## C9H5N (P-1)
r2SCAN+D3(BJ) results
volume: 10.8 Å^3/atom
observed: volume = 11.28 Å³/atom (120 K, diffraction)

## SrSn<sub>3</sub>Ti<sub>4</sub>O<sub>12</sub> (Amm2, No. 38), -1.5% uniaxial strain along [010], other dimensions held
r²SCAN results
remark: doubtful
orientationally averaged effective hole mass (harmonic average): 0.841 m_e

## tetragonal barium tungstate, -0.75% biaxial strain in the (001) plane
PBEsol results
energy difference ΔE with respect to the unstrained lattice: 0.867 meV per atom
mean in-plane stress σ<sub>∥</sub> (positive = tensile): -0.860 GPa

## SeTe (C2/m, No. 12), +1% biaxial strain in the (001) plane
r2SCAN+D3(BJ) results
calculated band gap: 0.00 eV
observed: unstrained Se0.5Te0.5 (alloy, P3121): optical gap = 0.75 eV (approximate, nominal composition, optical absorption)

## chalcopyrite silver aluminum telluride
HSE06 results
calculated min. direct gap: 2.074 eV
orientationally averaged effective hole mass (harmonic average): 0.332 m_e
observed: band gap = 2.27 eV (300 K, room-temperature measurement quoted from Tell et al.)

## C4H24Cl2N8NiO8Te4 (P-1)
LDA results
remark: doubtful: it includes the strain energy of another functional's geometry
E<sub>form</sub>: -0.40 eV/atom

## Si4H11NO2Te (Pmn21)
LDA results
calculated band gap: 2.80 eV

## mercury(II) molybdate (P2/c, No. 13)
HSE06 results
calculated min. direct gap: 3.299 eV
median energy of optical transitions: 7.039 eV

## Hf<sub>2</sub>AlN (R-3m, No. 166)
MACE-MPA-0 (machine-learned potential) results
E<sub>form</sub>: -1.06 eV/atom

## La6GeSb2 (Amm2)
mBEEF results
DOS within ~0.2 eV of E<sub>F</sub>: 1.049 states/eV per atom

## CrV<sub>2</sub>MoN<sub>4</sub> (P-3m1, No. 164)
r²SCAN results
calculated band gap: 0.00 eV

## Fe<sub>2</sub>Pd<sub>3</sub>Ni<sub>3</sub> (Pmmm, No. 47), -3% biaxial strain in the (001) plane
LDA results
magnetic moment per atom: 1.11 Bohr magnetons per atom

## SbInSeTe<sub>2</sub> (R3m, No. 160)
HSE06 results
calculated min. direct gap: 0.579 eV

## WMoRuCo (Pmm2)
SevenNet-l3i5 (machine-learned potential) results
volume: 14.2 Å^3/atom

## C<sub>8</sub>H<sub>6</sub>Se<sub>2</sub> (P2<sub>1</sub>/c, No. 14), at 6 GPa
HSE06+D3(BJ) results
lowest zone-center optical phonon frequency (negative if imaginary): 57.78 cm-1

## Ca<sub>3</sub>MgS<sub>4</sub> (Cmmm, No. 65)
LDA results
median energy of optical transitions: 5.988 eV